Computed values

## Ag2HgGeSTe3 (space group Cm)
r2SCAN+rVV10 results
calculated widest gap in the density of states around EF: 0.335 eV
calculated energy separation between the highest filled and lowest empty states: 0.335 eV

## chalcopyrite GaCuTe2 (space group I-42d)
HSEsol results
calculated widest gap in the density of states around EF: 1.469 eV
calculated energy separation between the highest filled and lowest empty states: 1.469 eV
measured: band gap = 1.23 eV (chalcopyrite)

## rutile GeO2 (space group P4_2/mnm), point defect Pb_Ge, 1 out of 8
AM05 results
calculated widest gap in the density of states around EF: 1.103 eV
calculated energy separation between the highest filled and lowest empty states: 1.103 eV
measured: undoped GeO2 (rutile, P42/mnm): band gap = 4.6 eV (single crystal, spectroscopic ellipsometry)

## InPbCsCl6 (space group P312), point defect Sn_Pb, 1 out of 6
PBE0 results
calculated widest gap in the density of states around EF: 4.548 eV
calculated energy separation between the highest filled and lowest empty states: 4.548 eV

## Al4VO7 (space group Cmcm), point defect Va_Al^0 (site 2 of 2), 48 atoms per supercell
hybrid DFT (HSE06) results
remark: doubtful
calculated widest gap in the density of states around EF: 2.328 eV

## SnBaO3 (space group R-3), point defect Vac_Ba^0, 40 atoms per supercell
DD-RSH-CAM results
calculated widest gap in the density of states around EF: 2.877 eV
calculated energy separation between the highest filled and lowest empty states: 0.840 eV
total spin magnetic moment of the cell: 2 μB
largest atomic spin magnetic moment: 0.481 μB
measured: undoped SnBaO3 (perovskite, Pm-3m): band gap = 3.1 eV

## AlYLa2O6 (space group R-3), point defect Lu_Y, 1 out of 4
HSE06@PBE results
calculated widest gap in the density of states around EF: 7.297 eV
calculated energy separation between the highest filled and lowest empty states: 7.297 eV

## enargite-type Cu3PS4, point defect Mn_Cu (site 1 of 2), 1 out of 12
DSH results
calculated widest gap in the density of states around EF: 1.577 eV
calculated energy separation between the highest filled and lowest empty states: 0.415 eV
total spin magnetic moment of the cell: 4 μB
largest atomic spin magnetic moment: 4.391 μB

## chalcopyrite GaAgS2, point defect In_Ga, In doping level: 25%
CAM-B3LYP results
calculated widest gap in the density of states around EF: 4.806 eV
calculated energy separation between the highest filled and lowest empty states: 4.806 eV
measured: undoped GaAgS2 (I-42d): band gap = 2.7 eV (77 K, photoluminescence excitation)

## ScSbO4 (space group I4_1md), point defect Vac_Sb^0, 24 atoms per supercell
vdW-DF-cx results
calculated widest gap in the density of states around EF: 1.478 eV
calculated energy separation between the highest filled and lowest empty states: 0.000 eV

## CaGe2O5 (space group P-1), Mo substituting for Ge (site 2 of 3), 1 in 12
DD-r2SCANH results
calculated widest gap in the density of states around EF: 3.908 eV
calculated energy separation between the highest filled and lowest empty states: 3.908 eV
total spin magnetic moment of the cell: 2 μB
largest atomic spin magnetic moment: 1.233 μB

## BaLaMnNbO6 (space group P1)
DD-RSH-CAM results
remark: not the ground state
calculated widest gap in the density of states around EF: 4.631 eV
calculated energy separation between the highest filled and lowest empty states: 4.631 eV
largest atomic spin magnetic moment: 4.498 μB

## cristobalite SiO2 (space group P4_12_12)
hybrid DFT (HSE06) results
calculated widest gap in the density of states around EF: 7.506 eV
calculated energy separation between the highest filled and lowest empty states: 7.506 eV
measured: SiO2 (amorphous, fused silica): band gap = 9.0 eV (298 K)

## AgCsS3 (space group C2/c), point defect Sb_S (6-fold site), 1 out of 24
rev-vdW-DF2 results
remark: doubtful
calculated widest gap in the density of states around EF: 0.611 eV

## AgKCsSb (space group P2_1/m)
hybrid DFT (HSE06) results
calculated widest gap in the density of states around EF: 1.548 eV
calculated energy separation between the highest filled and lowest empty states: 1.548 eV

## ordered ZnS0.2Se0.4Te0.4 (space group I-4m2), point defect Al_Zn (next to 4 Te), 1 out of 15
DFT (PBEsol) results
calculated widest gap in the density of states around EF: 1.117 eV
calculated energy separation between the highest filled and lowest empty states: 0.000 eV

## AgAlO2 (space group Pna21), As substituting for Al, 1 in 8
HSEsol results
calculated widest gap in the density of states around EF: 1.999 eV
calculated energy separation between the highest filled and lowest empty states: 1.999 eV
measured: undoped AgAlO2 (Pna21): band gap = 2.83 eV

## 2H-MoS2 (space group P6_3/mmc)
hybrid DFT (HSE06) results
calculated widest gap in the density of states around EF: 1.457 eV
calculated energy separation between the highest filled and lowest empty states: 1.457 eV

## MgLi2Br4 (space group Cmmm), point defect I_Br (5-fold site), I doping level: 6.25%
DFT (r2SCAN) results
calculated widest gap in the density of states around EF: 5.028 eV
calculated energy separation between the highest filled and lowest empty states: 5.028 eV

## Rb6Ag3Cr3Se2Cl16 (space group P1), far pair
DFT (r2SCAN) results
remark: doubtful
calculated widest gap in the density of states around EF: 0.390 eV
calculated energy separation between the highest filled and lowest empty states: 0.390 eV

## Cd6S4SeTe (space group R3), point defect In_Cd (next to 3 S and 1 Se), 1 out of 12
DFT (r2SCAN) results
remark: doubtful: the moment doesn't fit the electron count, so bands are partly filled on this k-mesh
calculated widest gap in the density of states around EF: 0.717 eV
calculated energy separation between the highest filled and lowest empty states: 0.000 eV

## SnGe6STe6 (space group Cm), neutral O interstitial, 42-atom cell
sX-LDA results
calculated widest gap in the density of states around EF: 0.512 eV
calculated energy separation between the highest filled and lowest empty states: 0.000 eV

## Sb2Se2Te (space group R3m), I substituting for Te, 1 in 7
HSE06+D3(BJ) results
calculated widest gap in the density of states around EF: 0.583 eV
calculated energy separation between the highest filled and lowest empty states: 0.000 eV

## NaInSeTe (space group Cc), Bi substituting for Te, 1 in 8
hybrid DFT (HSE06) results
remark: doubtful
calculated widest gap in the density of states around EF: 1.096 eV